Calculated properties

* tetragonal Al5 As3 N2 (I-4m2): GGA-PBEsol lowest Γ-point phonon frequency excluding acoustic modes (imaginary reported as negative) 66.62 1/cm
* triclinic Ti5 W1 (P-1): SevenNet-l3i5 (machine-learned potential) (remark: without LO-TO splitting) maximum zone-center phonon frequency (no LO-TO splitting) 191 1/cm
* tetragonal Hg1 Pd1 Zr4 (P4/mmm): GGA-PBEsol lowest Γ-point phonon frequency excluding acoustic modes (imaginary reported as negative) 69.62 1/cm
* Au2In2BiSb (P-4m2): PET-OMat-S (machine-learned potential) arithmetic mean of the Voigt and Reuss shear moduli 7.80 GPa, E_Hill 22.43 GPa, elastic stiffness c11 75.31 GPa, elastic stiffness c12 62.17 GPa, elastic stiffness c13 51.16 GPa, elastic stiffness c33 73.04 GPa
* Sr2AgMg (P4/mmm), on the lattice of Sr2AgZn: r²SCAN (remark: doubtful) ⟨vF⟩ 4.357 10⁵ m/s
* rhombohedral Ag1 Al4 (R-3m): rev-vdW-DF2 electronic DOS in a window of about ±0.2 eV centered on the Fermi energy 0.315 states/eV per atom
* NbV2In3 (C2/m): r2SCAN-L electronic DOS in a window of about ±0.2 eV centered on the Fermi energy 0.840 states/eV per atom
* monoclinic Se4 Te2 Ti1 Zr2 (C2/m): rVV10 average volume per atom 26.9 A^3/atom
* monoclinic ordered CuGaSe1.5Te0.5 (C2), [100]–[010] shear strain: +1.2%: r²SCAN lowest Γ-point phonon frequency excluding acoustic modes (imaginary reported as negative) 63.07 1/cm
* orthorhombic ordered Sn0.125Si0.875 (Pmm2), at 1.5 GPa: HSE12 calculated energy gap 1.00 eV
* Zr2Mg (I4/mmm), on the lattice of Zr2Cd: PET-OMAD-S (machine-learned potential) lowest Γ-point phonon frequency excluding acoustic modes (imaginary reported as negative) 119.7 1/cm
* tetragonal Ge1 Hf1 S4 (I4_1/a): GGA-PBEsol elastic stiffness c44 31.21 GPa, ν (Hill average) 0.325, polycrystalline longitudinal elastic wave velocity vl 5.303 km/s, polycrystalline shear wave velocity 2.701 km/s, θD from elastic constants 338.5 K
* tetragonal Hg3 La2 Sr1 (P4/mmm): r2SCAN+D3(BJ) E_form -0.60 eV/atom
* LiLuSiCO6 (R3): HSE (remark: doubtful: it includes the strain energy of another functional's geometry) enthalpy of mixing ΔH_mix from the R-3 end members LiLuC2O6 and LiLuSi2O6 119.1 meV per atom
* Ta2Ti2GeSi (P4mm): GGA-PBEsol elastic stiffness c33 356.7 GPa, elastic stiffness c44 85.11 GPa, ν (Hill average) 0.309
* hexagonal Ba1 Ge2 Sn3 (P6/mmm): GGA-PBEsol ρλ perpendicular to the c-axis 17.36 10⁻¹⁶ Ω m², c-axis resistivity–mean free path product 11.11 10⁻¹⁶ Ω m², ν (Hill average) 0.383, polycrystalline longitudinal elastic wave velocity vl 3.133 km/s, polycrystalline shear wave velocity 1.365 km/s, θD from elastic constants 152.0 K
* tetragonal ordered In0.5Al0.5P (P-4m2), (100) in-plane biaxial strain of -1.5%: GGA-PBEsol (remark: doubtful) mean high-frequency relative permittivity 9.475, zero-frequency electronic refractive index (directional average) 3.078; vs experimental value: In0.5Al0.5P (alloy, F-43m): refractive index = 2.9251 (film, at 1735.21 nm, spectroscopic ellipsometry at 1.735 µm)
* hexagonal Co2 In3 Nb3 (P-62m): r²SCAN magnetic moment 0.29 μB/atom
* α-TiPd, +2.4% biaxial (100) strain at constant perpendicular cell length: GGA-PBEsol electronic DOS in a window of about ±0.2 eV centered on the Fermi energy 1.221 states/eV per atom, ⟨vF⟩ 2.784 10⁵ m/s, strain energy 17.64 meV per atom, mean in-plane stress σ∥ (positive = tensile) 7.822 GPa
* monoclinic Ag2 Ca1 (C2/m): OFR2 electronic DOS in a window of about ±0.4 eV centered on the Fermi energy 0.387 states/eV per atom
* CdGeP2 (P-4m2), on the lattice of ZnGeP2: HISS+SOC calculated Eg (direct) 1.069 eV; vs experimental value: unstrained CdGeP2 (I-42d): band gap = 1.8 eV
* orthorhombic Ga1 In5 P4 Sb2 (C222), uniaxial strain ε = -0.5% along [010]: HSE (remark: without LO-TO splitting) maximum zone-center phonon frequency (no LO-TO splitting) 333 1/cm
* AlB2-type yttrium diboride: vdW-DF2 E_form -0.49 eV/atom
* trigonal As1 O6 Sb1 Sr1 (P312): AM05 E_form -1.78 eV/atom
* hexagonal Ge2 Ir1 Mg4 Pd1 (P-6m2): r²SCAN E_form -0.50 eV/atom
* tetragonal silver lanthanum molybdate (I-4): GGA-PBEsol arithmetic mean of the Voigt and Reuss shear moduli 24.43 GPa, E_Hill 66.58 GPa, elastic stiffness c11 124.8 GPa, elastic stiffness c12 71.65 GPa, elastic stiffness c13 56.93 GPa
* trigonal C3 Mo2 Ti1 Zr3 (P3m1): HSE electronic DOS in a window of about ±0.2 eV centered on the Fermi energy 0.593 states/eV per atom
* orthorhombic Ge4 Si1 Sn1 (Imm2): LDA+SOC E_form 0.06 eV/atom
* orthorhombic Mn1 O3 Sr2 (Immm), uniaxial strain ε = -1% along [010]: MS1 (remark: doubtful: so small a gap may close between the k-points) calculated energy gap 0.09 eV
* orthorhombic Ir5 V1 (Cmmm): GGA-PBEsol (remark: without LO-TO splitting) maximum zone-center phonon frequency (no LO-TO splitting) 251 1/cm
* cubic Be2 Zn1 (Fd-3m): GGA-PBEsol B0 118 GPa
* rhombohedral Be3 Cd1 Se2 Te2 (R3m): GGA-PBEsol θD from elastic constants 292.3 K